Computed values

MoVSe2Te2 (P3m1) by HSE03 => magnetic moment per atom 0.2 Bohr magnetons per atom
wurtzite GaP (P63mc), +3% biaxial strain in the (11-20) plane by rMS-RPBEl (remark: doubtful: the cell may not be fully relaxed) => volume 22 Å3/atom; vs expt.: unstrained GaP (F-43m): volume = 20.24 Å³/atom (diffraction)
InGa2Te2Se (Cm), +3% equibiaxial strain in (001) by HSE06+D3(BJ) => calculated bandgap energy 1.5 eV
CaMgRh2N2 (P4/mmm) by SevenNet-l3i5 (machine-learned potential) => volume 14 Å3/atom